Calculated properties

Task: estimate the DFT (r2SCAN) result for langasite-type Sr3Fe3Si2SbO14 (spins parallel) (remark: doubtful: the cell isn't fully relaxed).
Answer: largest atomic spin magnetic moment 3.740 μB
Experiment gives Sr3Fe3Si2SbO14 (P321) an ordered moment of 4.31 μB (for Fe, 1.8 K, neutron powder diffraction).